DFT results

compound & symmetry & case & functional & remark & result & experiment \\
\hline
NbTi & Cmmm & neutral Nb vacancy, 32 atoms/cell & PBEsol & - & density of states within about 0.4 eV of the Fermi level 1.633 states/eV per atom & - \\
AgNi & R$\bar{3}$m & Pt substitutional on Ag, substituted fraction x = 1/16 & PBE & - & substitution energy -0.41 eV & - \\
Y2Sc6AlInN10 & P1 & - & LDA & - & mean electron mass 0.28 m_e & - \\
Ga$_4$TeSe$_3$ & P3m1 & neutral Ga antisite on the Te site, relative to the pure elements, supercell of 32 atoms & rVV10 & - & defect formation energy 1.85 eV & - \\
NbMoAl6 & P4/mmm & neutral Al vacancy (next to 8 Al and 4 Nb), 32-atom cell & PBEsol+U & doubtful & density of states within about 0.4 eV of the Fermi level 0.189 states/eV per atom & - \\
Zn2SSe & P3m1 & (11-20) surface, 3.9 Å film & LDA & - & electron affinity 3.11 eV & - \\
Pb4HfZr3S12 & Pm & - & LDA & - & density 6.231 g/cm³; mean distance to the nearest neighbour 2.548 Å; lattice constant a 8.807 Å; lattice constant b 3.708 Å; lattice constant c 13.59 Å; β of the conventional cell 90.07 ° & - \\
TiGeSi & F222 & - & MACE-MPA-0 (machine-learned potential) & - & energy of formation -0.46 eV/atom & - \\
Sn$_2$Pb$_2$S$_2$TeSe & Pm & - & PBEsol & - & density 7.091 g/cm³; mean distance to the nearest neighbour 2.906 Å; mean distance from Se to its 6 nearest neighbours 3.047 Å; mean distance from Te to its 6 nearest neighbours 3.111 Å & - \\
(0001) alpha-Zr surface & - & d$_{slab}$ = 12.8 Å & LDA & - & density of states within about 0.2 eV of the Fermi level 1.253 states/eV per atom & - \\
(100) MoW$_2$Si$_6$ surface & C2/m & d$_{slab}$ = 15.7 Å & PET-MAD-S 1.6 (machine-learned potential) & - & surface energy 2.16 J/m2 & - \\
BiSnSbTe$_4$ & R3m & 2D slab, 2-layer slab & LDA & doubtful & electron affinity 4.61 eV & - \\
GaAlAs2 & P3m1 & - & HSEsol & - & calculated band gap 1.73 eV & - \\
Co$_2$Sr$_2$O$_5$ & P4/mmm & N substitutional on O (site 2 of 2), 5% N doping & WC & - & density of states within about 0.4 eV of the Fermi level 0.559 states/eV per atom; spin polarisation near the Fermi level -70.81 %; net spin moment of the cell 21.31 μB; largest spin moment on one atom 2.230 μB & - \\
(0001) hcp Co surface & P6$_3$/mmc & d$_{slab}$ = 15.8 Å & LDA & - & net moment 1.56 μB/atom & - \\
ZrHfSe$_2$Te$_2$ & C2/m & - & rev-vdW-DF2 & - & volume 28.6 Å³/atom & - \\
(110) CsCl-type KI surface & - & d$_{slab}$ = 9.2 Å & PBE & - & calculated band gap 2.98 eV & bulk KI (rocksalt, Fm-3m): band gap = 6.0 eV \\
Ag5PS4Cl2 & Amm2 & Br substituting for S (4-fold site), 1 in 12 & PBE & doubtful: it includes the strain energy of another functional's geometry & substitution energy 0.55 eV & - \\
(10$\bar{1}$0) L11 CuPt surface & - & d$_{slab}$ = 3.9 Å & PBE & - & work function 5.27 eV & - \\
rock-salt ScN & Fm-3m & neutral Sc vacancy, 32-atom cell & PBE & doubtful & net spin moment of the cell 0.497 μB; largest spin moment on one atom 0.053 μB & - \\
Zn$_4$CdS$_5$ & R3m & - & B3LYP+D4 & - & calculated smallest direct gap 3.080 eV & Zn4CdS5 (alloy, F-43m): band gap = 3.25 eV (film, 190 nm, optical absorption) \\
(11$\bar{2}$0) GaInPAs surface & P3m1 & d$_{slab}$ = 8.1 Å & HSEsol & - & calculated smallest direct gap 2.147 eV & - \\
CsHClF & Ima2 & O substitutional on Cl, substituted fraction x = 1/8 & PBEsol & - & substitution energy 2.11 eV & - \\
NbTaLi$_2$O$_6$ & R3 & neutral Ta vacancy, 40 atoms/cell & r2SCAN & - & calculated widest gap near the Fermi level 1.813 eV; calculated gap between filled and empty levels 0.000 eV & - \\